| Formula | Space group | Functional | Result | experiment |
|---|---|---|---|---|
| hcp Ti | - | PBEsol | V/N 16.6 Å3/atom | volume 17.64 Å³/atom (diffraction) |
| MgZnO2 | Pmc21 | WC | theoretical VBM–CBM gap 2.04 eV | Mg0.5Zn0.5O (alloy): band gap 4.5 eV (film, metastable solid solution) |